DFT results

MS-PBEl run on MgSiSe3 in R-3 finished: average volume per atom = 21.5 Å3/atom
DFT-PBEsol run on alpha-SnS in Pnma, biaxial ε_∥ = -1.5%, (001) plane (remark: doubtful: it relaxed to a cell whose proportions differ from the given one's by over 8%) finished: average volume per atom = 23.1 Å3/atom [measured: unstrained SnS (Pnma): volume = 24.54 Å³/atom (diffraction)]
rVV10 run on Ti4ZrS5Se5 in P3m1 finished: average volume per atom = 21.7 Å3/atom
DFT (LDA) run on KVCl6 in R-3 finished: average volume per atom = 21.9 Å3/atom
BEEF-vdW run on KCuTe in P63/mmc finished: average volume per atom = 30.5 Å3/atom [measured: volume = 28.57 Å³/atom (diffraction)]
DFT-PBEsol run on In3NO3 in R-3m finished: average volume per atom = 13.7 Å3/atom
DFT-r2SCAN run on Zr2TiC in P-6m2 finished: average volume per atom = 17.2 Å3/atom
DFT-r2SCAN run on NbAg3 in P4/nmm (remark: doubtful: two programs disagree under PBEsol) finished: average volume per atom = 17.7 Å3/atom
DFT-r2SCAN run on Zr3SiSe in Cmcm finished: average volume per atom = 20.8 Å3/atom
DFT (LDA) run on PbHgZn2S4 in R3m finished: average volume per atom = 23.0 Å3/atom
DFT-PBEsol run on ordered GaP0.2As0.4Sb0.4 in R3m finished: average volume per atom = 24.4 Å3/atom
r2SCAN+D3(BJ)-ATM run on LiLuRuH6 in F-43m finished: average volume per atom = 8.3 Å3/atom